First-principles data

AuNi2Ti2 (P4/mbm, tetragonal) by r²SCAN -> density of states within about 0.2 eV of the Fermi level 0.579 states/eV per atom
ordered Ti0.8Zr0.2Fe (P4/mmm, tetragonal), 6 GPa by r²SCAN -> density of states within about 0.2 eV of the Fermi level 0.239 states/eV per atom, shear modulus (Hill average) 109.0 GPa, Young's modulus (Hill average) 280.6 GPa, elastic constant C11 422.1 GPa, elastic constant C12 100.2 GPa, elastic constant C13 125.8 GPa
NiRh2Ru7 (P3m1, trigonal), ε_biax = -1.5% in the (0001) plane by GGA-PBEsol -> density of states within about 0.2 eV of the Fermi level 0.954 states/eV per atom, energy relative to the unstrained cell 12.88 meV/atom, mean in-plane stress, positive in tension -10.86 GPa
SnTiSe2Te2 (P2/m, monoclinic) by rVV10 -> density of states within about 0.2 eV of the Fermi level 0.534 states/eV per atom, shear modulus (Hill average) 10.93 GPa, Young's modulus (Hill average) 29.66 GPa, Poisson's ratio (Hill average) 0.357
Pt4Fe3Si (I4/mmm, tetragonal), constrained to the Fe3Co4Si lattice by r²SCAN -> density of states within about 0.2 eV of the Fermi level 0.779 states/eV per atom, spin polarisation near the Fermi level -55.70 %, elastic constant C11 670.1 GPa, elastic constant C12 278.1 GPa, elastic constant C13 606.3 GPa, elastic constant C33 380.2 GPa
Ti3ScP2 (I4mm, tetragonal) by GGA-PBEsol -> density of states within about 0.2 eV of the Fermi level 0.771 states/eV per atom, shear modulus (Hill average) 82.62 GPa, Young's modulus (Hill average) 207.1 GPa, elastic constant C11 207.3 GPa, elastic constant C12 118.4 GPa, elastic constant C13 77.08 GPa
Ta2GeSeTe (P3m1, trigonal) by LDA -> density of states within about 0.2 eV of the Fermi level 0.296 states/eV per atom
ZnIr3V2 (P4/mmm, tetragonal), 4.5 GPa by r²SCAN -> density of states within about 0.2 eV of the Fermi level 0.842 states/eV per atom
MnGa4 (Im-3m), +3% shear strain between [110] and [001] by HISS (remark: not the ground state) -> density of states within about 0.2 eV of the Fermi level 0.334 states/eV per atom, spin polarisation near the Fermi level 21.15 %, largest spin moment on one atom 3.137 μB; vs observed: MnGa4 (Im-3m): ordered moment = 0.8 μB (for Mn, at 1.5 K, by neutron powder diffraction, on a polycrystal)
TiTa (P4/nmm, tetragonal), ε_biax = +1.5% in the (100) plane by BEEF-vdW -> density of states within about 0.2 eV of the Fermi level 1.942 states/eV per atom, mean Fermi velocity 3.155 10⁵ m/s, energy relative to the unstrained cell 3.609 meV/atom, mean in-plane stress, positive in tension 2.097 GPa
NbNi2 (Immm), +1.2% shear strain between [001] and [100] by r2SCAN+rVV10 -> density of states within about 0.2 eV of the Fermi level 0.698 states/eV per atom, mean Fermi velocity 4.025 10⁵ m/s, energy relative to the unstrained cell 0.298 meV/atom, shear stress 0.596 GPa
Zr2PtPdGa2 (P-6m2) by LDA -> density of states within about 0.2 eV of the Fermi level 0.568 states/eV per atom
Pd6In (R-3) by r²SCAN -> density of states within about 0.2 eV of the Fermi level 0.831 states/eV per atom
D019 InTi3 (P63/mmc, hexagonal), +1% axial strain in the [1-100] direction by GGA-PBEsol -> density of states within about 0.2 eV of the Fermi level 0.992 states/eV per atom, energy relative to the unstrained cell 0.395 meV/atom, uniaxial stress, positive in tension 1.267 GPa
IrNb (P4/mmm, tetragonal) by MS2 -> density of states within about 0.2 eV of the Fermi level 0.806 states/eV per atom, mean Fermi velocity 6.173 10⁵ m/s
Pt3Si (C2/m), -3% biaxial strain in the (100) plane, other dimensions held by GGA-PBEsol -> density of states within about 0.2 eV of the Fermi level 0.211 states/eV per atom, energy relative to the unstrained cell 49.86 meV/atom, mean in-plane stress, positive in tension -19.85 GPa